compound	symmetry	case	method	remark	result	experiment
Ga3AsN2	Cmc2_1	-	vdW-DF-cx	-	calculated widest gap near the Fermi level 1.348 eV; calculated gap between filled and empty levels 1.348 eV	-
wurtzite BeO	-	-	HSE06@PBE	-	calculated widest gap near the Fermi level 9.515 eV; calculated gap between filled and empty levels 9.515 eV	band gap 10.6 eV
Cr2ZnO4	I4_1/amd	point defect In_Zn, 1/4 substitution	GGA-PBE	-	calculated widest gap near the Fermi level 1.136 eV; calculated gap between filled and empty levels 0.000 eV	-
ordered W0.75Mo0.25O3	P4	-	HSE06@PBE	-	calculated widest gap near the Fermi level 2.349 eV; calculated gap between filled and empty levels 2.349 eV	-
cristobalite-type BPO4	I-4	neutral P vacancy, 30-atom cell	HSE06@PBE	-	calculated widest gap near the Fermi level 5.649 eV; calculated gap between filled and empty levels 1.790 eV; net spin moment of the cell 1 μB; largest spin moment on one atom 0.118 μB	-
ordered ZrS1.5Se0.5	P3m1	-	HSE03	-	calculated widest gap near the Fermi level 0.932 eV; calculated gap between filled and empty levels 0.932 eV	-
AlSb	F-43m	point defect Ga_Al, 1/27 substitution	HSE	-	calculated widest gap near the Fermi level 1.836 eV; calculated gap between filled and empty levels 1.836 eV	undoped AlSb (F-43m): band gap 1.63 eV (300 K)
Sn2Hf2S7Te	Cm	point defect Zr_Hf, 1/4 substitution	PBE0	-	calculated widest gap near the Fermi level 1.270 eV; calculated gap between filled and empty levels 1.270 eV	-
AlInScN3	P-3m1	-	r²SCAN	-	calculated widest gap near the Fermi level 2.106 eV; calculated gap between filled and empty levels 2.106 eV	-
WMoSSe3	P3m1	Nb substituting for Mo, 1 in 4	vdW-DF-C09	-	calculated widest gap near the Fermi level 0.564 eV; calculated gap between filled and empty levels 0.000 eV	-
In3GaP4	Amm2	-	HSE	-	calculated widest gap near the Fermi level 1.418 eV; calculated gap between filled and empty levels 1.418 eV	In0.75Ga0.25P (P63mc): band gap 1.6 eV (nanostructure, 10 K, photoluminescence assigned to band-to-band emission)
ZnCdSe2	R3m	neutral Cd vacancy, 28-atom cell	GGA-PBEsol	doubtful: the moment doesn't fit the electron count, so bands are partly filled on this k-mesh	calculated widest gap near the Fermi level 0.761 eV; calculated gap between filled and empty levels 0.000 eV	undoped ZnCdSe2 (alloy, F-43m): band gap 2.1 eV (experimental value quoted from Adachi's 2009 compilation)
SnHfO4	Cmmm	neutral point defect Sn_Hf, 24-atom simulation cell	HSE06@PBE	-	calculated widest gap near the Fermi level 3.656 eV; calculated gap between filled and empty levels 3.656 eV	-
ordered Ge1.5Si1.5N4	Cc	vanadium substituting for Ge (site 2 of 3), 1/6 substitution	HSE	doubtful	calculated widest gap near the Fermi level 2.354 eV; net spin moment of the cell 1 μB	-
Zn2MgO3	Imm2	-	SCAN	-	calculated widest gap near the Fermi level 1.918 eV; calculated gap between filled and empty levels 1.918 eV	Zn2MgO3 (alloy, P63mc): band gap 3.99 eV (film, optical transmission)
2H-GaAgO2	-	-	HSE06+D3(BJ)	-	calculated widest gap near the Fermi level 1.937 eV; calculated gap between filled and empty levels 1.937 eV	GaAgO2 (R-3m): optical gap 2.4 eV (powder, optical onset)
SnPb2Br2I4	P3m1	point defect Te_Br (next to 3 Pb), 1/8 substitution	PBE+D3(BJ)	-	calculated widest gap near the Fermi level 1.600 eV; calculated gap between filled and empty levels 0.081 eV	-
hexagonal La2O3	P-3m1	point defect P_O (4-fold site), doped with 16.7% phosphorus	HSE06+D4	-	calculated widest gap near the Fermi level 1.470 eV; calculated gap between filled and empty levels 0.000 eV	undoped La2O3 (P-3m1): band gap 6.0 eV (indirect, approximate)
Al2PAs	R3m	under +4.5% of biaxial strain in the (0001) plane ({111} on the underlying cubic axes)	BLYP	-	calculated widest gap near the Fermi level 1.462 eV; calculated gap between filled and empty levels 1.462 eV	-
ordered Sc0.5In0.5N	Pmm2	-	LDA (VWN)	-	calculated widest gap near the Fermi level 1.272 eV; calculated gap between filled and empty levels 1.272 eV	-
ordered Sn0.5Ge0.5O	P4/nmm	neutral point defect Sn_Ge, 32-atom simulation cell	HSEsol	-	calculated widest gap near the Fermi level 0.959 eV; calculated gap between filled and empty levels 0.959 eV	-
ZrO2	P4_2/nmc	point defect Bi_Zr, 1/8 substitution	GGA-PBEsol	-	calculated widest gap near the Fermi level 3.032 eV; calculated gap between filled and empty levels 0.166 eV	undoped ZrO2 (tetragonal, P42/nmc): band gap 5.8 eV
2H-WTe2	-	biaxially strained by -1.5% in the (0001) plane	optB88-vdW	-	calculated widest gap near the Fermi level 0.811 eV; calculated gap between filled and empty levels 0.811 eV	WTe2 (1T' monolayer, Pmn21): band gap 0.06 eV (monolayer, film, ARPES)
trigonal Ge2Sb2Te5	-	-	rVV10	-	calculated widest gap near the Fermi level 0.354 eV; calculated gap between filled and empty levels 0.354 eV	optical gap 0.5 eV (hexagonal)
Zn3CdS2Se2	P3m1	-	GGA-PBE	-	calculated widest gap near the Fermi level 0.697 eV; calculated gap between filled and empty levels 0.697 eV	-
ScGe2SbTe5	P3m1	neutral Te vacancy (next to 3 Sc), 36-atom cell	HSE	doubtful: the moment doesn't fit the electron count, so bands are partly filled on this k-mesh	calculated widest gap near the Fermi level 0.450 eV; calculated gap between filled and empty levels 0.000 eV; net spin moment of the cell 1 μB; largest spin moment on one atom 0.142 μB	-
BiNa3	Fm-3m	neutral point defect Va_Na (next to 4 Bi and 4 Na), 32-atom simulation cell	PBE0	doubtful: the run may have ended in a false, metastable or unconverged electronic or spin state	calculated widest gap near the Fermi level 0.770 eV; calculated gap between filled and empty levels 0.770 eV; net spin moment of the cell 3 μB; largest spin moment on one atom 0.222 μB	BiNa3 (P63/mmc): band gap 0.3 eV (film, 2 layers, 5 K, scanning tunnelling spectroscopy)
SnZnCdGeO6	R3	-	PBE0@PBE	-	calculated widest gap near the Fermi level 3.758 eV; calculated gap between filled and empty levels 3.758 eV	-
ordered Cd0.5Zn0.5O	Cm	neutral point defect Va_Zn, (10-10) biaxial strain ε = +3% (indexed on the ordered crystal's axes), 36 atoms per cell	r²SCAN	-	calculated widest gap near the Fermi level 0.369 eV; calculated gap between filled and empty levels 0.000 eV	-
MoSSe	-	sheet, under +1% of biaxial strain in its plane	HSE	-	calculated widest gap near the Fermi level 2.127 eV; calculated gap between filled and empty levels 2.127 eV	-
ZrCoBi	F-43m	-	GGA-PBEsol	-	calculated widest gap near the Fermi level 1.002 eV; calculated gap between filled and empty levels 1.002 eV	-
ordered W0.25Mo0.75Te2	P-6m2	neutral point defect Va_Te (site 2 of 4), 36-atom simulation cell	rev-vdW-DF2	-	calculated widest gap near the Fermi level 0.283 eV; calculated gap between filled and empty levels 0.283 eV	-